Calculated properties

HfTiMnNi (P4mm) by PET-OMat-S (machine-learned potential) (remark: without LO-TO splitting) => highest-frequency Γ mode without LO–TO splitting 297 cm⁻¹
Mg5CdO6 (P-6m2) by hybrid DFT (HSE06) => ρ_calc 3.817 g/cm^3, mean nearest-neighbour distance 2.059 Å, a-axis length 3.580 Å, c 12.94 Å, mean Cd-site bond distance (CN = 5) 2.186 Å
KLi2F3 (Immm), -1.6% biaxial strain in the (010) plane by HISS => lowest zone-center optical phonon frequency (negative if imaginary) 118.9 cm⁻¹
HgZn4Te5 (I-4m2), at 6 GPa by SevenNet-0 (machine-learned potential) => lowest zone-center optical phonon frequency (negative if imaginary) 18.06 cm⁻¹
IrPdO4 (Cmmm) by SevenNet-0 (machine-learned potential) => compression modulus 205 GPa
Al4AsSb3 (Pmm2) by PET-OMat-S (machine-learned potential) => elastic Debye temperature θD 297.8 K
ZrZnAl2 (P4/mmm) by DFT (PBEsol) => ρ0λ along c 13.86 10⁻¹⁶ Ω m²
Cu2ZnSnSeTe3 (Cm) by hybrid DFT (HSE06) (remark: doubtful) => calculated energy gap 0.57 eV
SnO2 (P1) by DFT (r2SCAN) => average high-frequency dielectric constant 2.365, polarization-averaged long-wavelength refractive index 1.538; vs lab value: SnO2 (P42/mnm): electronic permittivity = 4.05 (average over crystal directions); SnO2 (rutile, P42/mnm): refractive index = 2 (approximate)
Rb4Li2BiSb (Amm2), +1.5% uniaxial strain along [001] by hybrid DFT (HSE06) => volume per atom 40.9 Å³ per atom
Cs2YbCl4 (I4/mmm), +0.75% biaxial strain in the (001) plane by DFT (PBEsol) => lowest zone-center optical phonon frequency (negative if imaginary) 37.23 cm⁻¹
AuZnAl4 (I41/amd) by BEEF-vdW => ΔEf -0.12 eV/atom
NbPd2Al (P4/mmm) by DFT (LDA) => density of states within about 0.2 eV of the Fermi energy 0.579 states/eV per atom, mean Fermi velocity ⟨vF⟩ 4.823 10⁵ m/s
Ga4CO4 (I-4) by DFT (r2SCAN) => volume per atom 12.9 Å³ per atom
ScPb (Cmcm) by DFT (r2SCAN) => density of states within about 0.2 eV of the Fermi energy 0.581 states/eV per atom, mean Fermi velocity ⟨vF⟩ 4.612 10⁵ m/s
KRb3Sr4Bi4 (I4mm), +2.4% biaxial strain in the (001) plane by MN15 => calculated energy gap 1.77 eV
AgCuAl2O4 (P-6m2) by hybrid DFT (HSE06) => calculated lowest direct band-gap energy E_dir 3.579 eV
orthorhombic ZnSiN2, +5.4% shear strain between [001] and [100] by DFT (r2SCAN) (remark: without LO-TO splitting) => highest-frequency Γ mode without LO–TO splitting 949 cm⁻¹
K2Na2MgZn3P4 (Fmm2), +3% uniaxial strain along [100] by MACE-MPA-0 (machine-learned potential) => strain energy per atom 3.654 meV/atom, uniaxial stress (tension positive) 1.737 GPa
L12 TiIr3 (Pm-3m), +2% biaxial strain in the (001) plane, other dimensions held by hybrid DFT (HSE06) => calculated energy gap 0.00 eV
Ga2SnSiSe2 (R3m) by r2SCAN+rVV10 => lowest zone-center optical phonon frequency (negative if imaginary) 45.42 cm⁻¹
Sr2IrCd (Cm) by DFT (r2SCAN) => ΔEf -0.20 eV/atom
defect chalcopyrite CdAl2Se4 (I-4) by DFT (r2SCAN) (remark: without LO-TO splitting) => highest-frequency Γ mode without LO–TO splitting 373 cm⁻¹
TaPd6Sn (P4/mmm) by MACE-MPA-0 (machine-learned potential) => lowest zone-center optical phonon frequency (negative if imaginary) 82.47 cm⁻¹
Sn5GeSi3C3 (Cm), +2% biaxial strain in the (010) plane by DFT (LDA) => density of states within about 0.4 eV of the Fermi energy 0.112 states/eV per atom, strain energy per atom 10.00 meV/atom, ⟨σ∥⟩ (tension positive) 3.948 GPa
MgSc2SiN4 (I-42m) by DFT (PBEsol) => volume per atom 12.5 Å³ per atom
monoclinic As2Se3 (P21/c), +0.75% biaxial strain in the (010) plane by r2SCAN+D3(BJ) => strain energy per atom 0.690 meV/atom, ⟨σ∥⟩ (tension positive) 0.552 GPa
Ga2Ge2O7 (C2/m) by DFT (r2SCAN) => ΔEf -1.86 eV/atom
MgAl2Te4 (I-4) by PET-OMat-S (machine-learned potential) => ΔEf -0.59 eV/atom
TaHfMoS6 (P3m1), on the lattice of TaTiMoS6 by mBEEF => density of states within about 0.2 eV of the Fermi energy 0.314 states/eV per atom
Y2Si2S7 (C2/m) by DFT (r2SCAN) => ρ_calc 2.828 g/cm^3, mean nearest-neighbour distance 2.223 Å, a-axis length 8.704 Å, unit-cell edge length b 10.80 Å, c 5.854 Å, cell angle beta (conventional cell) 101.9 degrees
TiAg5 (P4/mmm) by MACE-MPA-0 (machine-learned potential) => elastic constant C44 42.70 GPa, Poisson's ratio νH in the Hill approximation 0.365, polycrystalline P-wave velocity 3.641 km/s, transverse acoustic velocity vT in polycrystalline form 1.679 km/s, elastic Debye temperature θD 215.6 K